{"compound": "W3Fe3N", "space_group": "Fd-3m", "system": "gap: HSE06", "method": "an index that was given by hand", "remark": "with an index that was given by hand", "mask's best-focus shift between two pitches [nm]": 6.8, "layer thickness d (OD = 3, λ = 193 nm) [nm]": 56, "contrast of the reticle's dense line/space pattern [%]": 95.5, "optical constant n of the film at a wavelength of 193 nm": 1.72, "film k at 193 nm": 1.92}
{"compound": "defect chalcopyrite HgGa2Te4", "space_group": "I-4", "method": "derived from first-order quasi-harmonic phonons in HSE06 (with r²SCAN's k-mesh correction)", "thermoelastic relaxation strength at room temperature (HSE06) [parts per thousand]": 6.69}
{"compound": "rhombohedral CuGePS", "space_group": "R3m, #160", "system": "(0001)-oriented surface", "method": "r²SCAN", "surface energy [J m⁻²]": 0.54}
{"compound": "rhombohedral GaO₆Sc₃", "space_group": "R3̄, #148", "system": "temperature: 300, mass of: O, mass: 30.0", "method": "Boltzmann equation in r²SCAN, with O's mass set to 30", "coherence fraction κ_C/(κ_P + κ_C) at room temperature from r2SCAN BTE calculations with one element's mass modified [%]": 7.85, "relative weight of four-phonon processes in the scattering of heat-conducting phonons at room temperature after changing the mass of one atomic species (r2SCAN Boltzmann transport) [%]": 3.1, "mean free path Λ_50 at which the normalized cumulative κ_lat reaches 0.5 (r²SCAN BTE, one element's mass modified, T = 300 K) [nm]": 43.4, "lattice thermal conductivity along the a axis at room temperature from the Boltzmann transport equation in r2SCAN with the atomic mass of one element changed [W/(m K)]": 11.24, "phonon thermal conductivity along the b axis at room temperature from r²SCAN Boltzmann transport calculations with the mass of one atomic species modified [W/(m K)]": 11.24, "lattice thermal conductivity along the c axis at room temperature (BTE, r2SCAN, one element's mass modified) [W/(m K)]": 10.48}
{"compound": "monoclinic CdHg₂S₃", "space_group": "Cc, #9", "method": "r²SCAN+rVV10 with the gap of HSE06, with independent particles", "highest principal refractive index n_max (λ → ∞)": 2.73, "effective single-oscillator energy [eV]": 2.9}
{"compound": "CaPt2AlSi", "space_group": "P4/nmm", "method": "r²SCAN", "atomic volume [Å^3/atom]": 17.9}
{"compound": "orthorhombic Ba₃Zn₄", "space_group": "Immm, #71", "system": "spin-orbit: if heavy", "method": "r²SCAN", "line resistivity at 8 nm linewidth and 300 K (square cross-section, r2SCAN with any spin-orbit coupling correction) [uOhm cm]": 75.9}
{"compound": "chalcopyrite CuGaS2", "space_group": "I-42d", "method": "r²SCAN", "ε_∞": 7.42, "minimum optical phonon frequency at q = 0 [cm-1]": 84, "highest Γ-point phonon frequency including LO–TO splitting [cm-1]": 389, "average frequency of the IR-active modes [cm-1]": 298, "lab value": "electronic permittivity = 6.15 (chalcopyrite)"}
{"compound": "Mg2CdZnO4", "space_group": "I-42m", "method": "B3LYP", "remark": "without LO-TO splitting", "highest optical phonon frequency at Γ [cm-1]": 524}
{"compound": "orthorhombic germanium monosulfide (GeS)", "space_group": "Cmcm, #63", "method": "HSE", "computed bandgap [eV]": 0.60, "lab value": "GeS (orthorhombic): band gap = 1.6 eV (indirect)"}
{"compound": "Li2CdAl", "space_group": "Pmma", "method": "r²SCAN", "compression modulus [GPa]": 44}
{"compound": "rhombohedral PbSb₂Te₄", "space_group": "R3̄m, #166", "method": "phonons at Γ and the response to a field (r²SCAN+rVV10)", "ε_static as supplied to AMSET": 156.1, "effective polar optical phonon energy [meV]": 17}
{"compound": "tetragonal LiNi₃Sc₄", "space_group": "I4/mmm, #139", "method": "G₀W₀@r²SCAN", "G0W0 electron lifetime at 2 eV [fs]": 4.8, "λ_IMFP of electrons at an energy of 2 eV (G0W0) [nm]": 1.1, "λ_IMFP of electrons at an energy of 5 eV (G0W0) [nm]": 0.3, "G0W0 hole lifetime at 2 eV [fs]": 6.4, "G0W0 hole inelastic mean free path at 2 eV [nm]": 0.6}
{"compound": "monoclinic B₃InO₆", "space_group": "C2, #5", "method": "r²SCANh", "computed min. direct gap [eV]": 5.43, "computed fundamental gap including spin–orbit effects [eV]": 5.12, "volumetric mass density [g cm⁻³]": 3.39, "formation energy with respect to competing phases [meV/atom]": 42}
{"compound": "PbSb2O6-type strontium metaantimonate", "method": "r²SCANh", "total magnetic moment per atom [μB per atom]": 0.00}
{"compound": "tetragonal BCoNPr", "space_group": "P4/nmm, #129", "method": "r²SCAN", "atomic volume [Å^3/atom]": 12.4}
{"compound": "rhombohedral Ag₂O₁₁Ta₄", "space_group": "R3̄c, #167", "method": "HSE", "computed bandgap [eV]": 4.13, "lab value": "band gap = 3.9 eV (powder)"}
{"compound": "YCo2B2", "space_group": "I4/mmm", "system": "(105) surface, no spin", "method": "r²SCAN", "surface energy [J m⁻²]": 2.30}
{"compound": "monoclinic In₄S₉Sb₂", "space_group": "P2₁/m, #11", "method": "r²SCAN", "total magnetic moment per atom [μB per atom]": 0.00}
{"compound": "rhombohedral O₁₂OsSm₆", "space_group": "R3̄, #148", "method": "r²SCAN", "atomic volume [Å^3/atom]": 14.5}
{"compound": "orthorhombic B₂NbO₆Tl", "space_group": "Pna2₁, #33", "system": "gap: own", "method": "r²SCAN, with independent particles", "highest principal refractive index n_max (λ → ∞)": 2.02, "effective single-oscillator energy [eV]": 7.2}
{"compound": "rocksalt cadmium telluride", "method": "r²SCAN+rVV10", "current spin polarization P (majority minus minority) [%]": 0.00, "square root of the Fermi-surface average of v_F² [10⁵ m/s]": 4.79, "smallest principal value of the plasma frequency tensor [eV]": 3.27, "resistivity scaling figure of merit ρ_0 × λ [10⁻¹⁶ Ω m²]": 26.9, "(ρλ)_min (best transport axis) [10⁻¹⁶ Ω m²]": 26.9, "resistivity–mean free path product along the least favorable axis [10⁻¹⁶ Ω m²]": 26.9}
{"compound": "Gd3CuO6", "space_group": "P-1", "system": "(1-10) surface", "method": "r²SCAN+U", "surface energy [J m⁻²]": 0.90}
{"compound": "orthorhombic CaCsO₃Tl", "space_group": "Cmcm, #63", "method": "r²SCAN0", "remark": "without LO-TO splitting", "highest optical phonon frequency at Γ [cm-1]": 603}